PBE+D3(BJ) predicts that MoSeS [P-3m1, #164] has a lattice parameter a of 3.210 Å, a cell length c of 24.81 Å, a ρ of 6.207 g/cm^3 and a nearest-neighbor distance averaged over all atoms of 2.464 Å.

PBEsol predicts that wurtzite ZnTe [P63mc, #186] ((0001) plane strained biaxially by -1.5%) has a lattice parameter a of 4.217 Å, a cell length c of 7.105 Å, a ρ of 5.858 g/cm^3, a nearest-neighbor distance averaged over all atoms of 2.605 Å, a shortest Te–neighbor distance in the first coordination shell of 2.605 Å and a maximum first-shell Te–neighbour separation r_max of 2.625 Å. As measured, unstrained ZnTe (wurtzite, P63mc) has a = 4.31, c = 7.09 Å (298 K). As measured, unstrained ZnTe (zincblende, F-43m) has a density of 5.65 g/cm³ (300 K).

PBEsol predicts that In2AlN3 [P3m1, #156] has a lattice parameter a of 3.393 Å, a cell length c of 16.59 Å, a ρ of 5.998 g/cm^3, a nearest-neighbor distance averaged over all atoms of 2.026 Å, a shortest N–neighbor distance in the first coordination shell of 1.873 Å and a maximum first-shell N–neighbour separation r_max of 2.191 Å.

PBEsol predicts that Co3NiSi8 [Cmmm, #65] (under 5 GPa) has a lattice parameter a of 7.457 Å, a unit-cell parameter b of 10.57 Å, a cell length c of 3.732 Å, a ρ of 5.197 g/cm^3, a nearest-neighbor distance averaged over all atoms of 2.275 Å and a shortest Ni–neighbor distance in the first coordination shell of 2.302 Å.

PBE gives ordered BaZr0.5Ti0.5O3 [P4/mmm, #123] ((001) plane strained biaxially by -3%) a lattice parameter a of 4.028 Å, a cell length c of 8.403 Å, a ρ of 6.208 g/cm^3, a nearest-neighbor distance averaged over all atoms of 2.178 Å, a shortest O–neighbor distance in the first coordination shell of 2.003 Å and a maximum first-shell O–neighbour separation r_max of 2.199 Å.

PBE gives HfMo3N4 [P2/m, #10] ((001) plane strained biaxially by -3%) a lattice parameter a of 4.852 Å, a unit-cell parameter b of 2.839 Å, a cell length c of 5.834 Å, a ρ of 10.80 g/cm^3, a nearest-neighbor distance averaged over all atoms of 2.169 Å and a shortest Mo–neighbor distance in the first coordination shell of 2.148 Å.

rVV10 gives MoO3-II [P21/m, #11] a lattice parameter a of 3.945 Å, a unit-cell parameter b of 3.715 Å, a cell length c of 7.246 Å, a ρ of 4.627 g/cm^3, a nearest-neighbor distance averaged over all atoms of 1.777 Å and a β angle of the conventional unit cell of 103.3 °. Measurements on it find a = 3.954, b = 3.687, c = 7.095 Å (on the paper's own axes). Measurements on MoO3 (orthorhombic, Pnma) find a density of 4.692 g/cm³.

PBE+D3(BJ) gives Bi4AsTe4I [C2/m, #12] ((100) plane strained biaxially by +3%) a lattice parameter a of 19.38 Å, a unit-cell parameter b of 4.463 Å, a cell length c of 7.847 Å, a ρ of 7.627 g/cm^3, a nearest-neighbor distance averaged over all atoms of 3.093 Å and a shortest I–neighbor distance in the first coordination shell of 3.301 Å.

PBEsol gives AgCuO [Cmcm, #63] ((100) plane strained biaxially by -1.5%) a lattice parameter a of 4.701 Å, a unit-cell parameter b of 5.778 Å, a cell length c of 5.764 Å, a ρ of 7.952 g/cm^3, a nearest-neighbor distance averaged over all atoms of 1.989 Å and a shortest O–neighbor distance in the first coordination shell of 1.820 Å.

r2SCAN gives CdZn2Te3 [C2221, #20] ((100) plane strained biaxially by +0.75%) a lattice parameter a of 6.224 Å, a unit-cell parameter b of 18.86 Å, a cell length c of 6.301 Å, a ρ of 5.620 g/cm^3, a nearest-neighbor distance averaged over all atoms of 2.687 Å and a shortest Zn–neighbor distance in the first coordination shell of 2.655 Å.

PBE gives Ti2TaWCo8 [P3m1] a lattice parameter a of 4.728 Å, a cell length c of 7.654 Å, a ρ of 10.45 g/cm^3 and a nearest-neighbor distance averaged over all atoms of 2.467 Å.

PBE+D3(BJ) predicts that YVN2Br2 [R3m, #160] (under 0.5 GPa) has a lattice parameter a of 3.612 Å, a cell length c of 28.22 Å, a ρ of 5.119 g/cm^3, a nearest-neighbor distance averaged over all atoms of 2.247 Å, a shortest Y–neighbor distance in the first coordination shell of 2.211 Å and a maximum first-shell Y–neighbour separation r_max of 2.337 Å.

PBE+D3(BJ) gives InPS2Te2 [C2, #5] a lattice parameter a of 8.575 Å, a cell length c of 5.727 Å, a ρ of 4.394 g/cm^3, a nearest-neighbor distance averaged over all atoms of 2.307 Å, a β angle of the conventional unit cell of 131.3 ° and a shortest Te–neighbor distance in the first coordination shell of 2.515 Å.

PBE gives InGa5N6 [Cm, #8] ((001) plane strained biaxially by +1%) a lattice parameter a of 12.24 Å, a unit-cell parameter b of 3.306 Å, a cell length c of 7.746 Å, a ρ of 6.014 g/cm^3, a nearest-neighbor distance averaged over all atoms of 1.984 Å and a shortest N–neighbor distance in the first coordination shell of 1.941 Å.

PBEsol gives Ta2O5 [Cmmm, #65] (under 7.5 GPa) a lattice parameter a of 3.804 Å, a unit-cell parameter b of 12.87 Å, a cell length c of 3.833 Å, a ρ of 7.821 g/cm^3, a nearest-neighbor distance averaged over all atoms of 1.917 Å and a shortest O–neighbor distance in the first coordination shell of 1.884 Å. Experiment gives Ta2O5 (rhombic) at ambient pressure a density of 8.2 g/cm³.

PBEsol gives ordered Cd0.25Zn0.75O [R3m, #160] ((0001) plane strained biaxially by -1.5%) a lattice parameter a of 3.236 Å, a cell length c of 33.37 Å, a ρ of 6.134 g/cm^3, a nearest-neighbor distance averaged over all atoms of 1.978 Å, a shortest O–neighbor distance in the first coordination shell of 1.931 Å and a maximum first-shell O–neighbour separation r_max of 2.186 Å.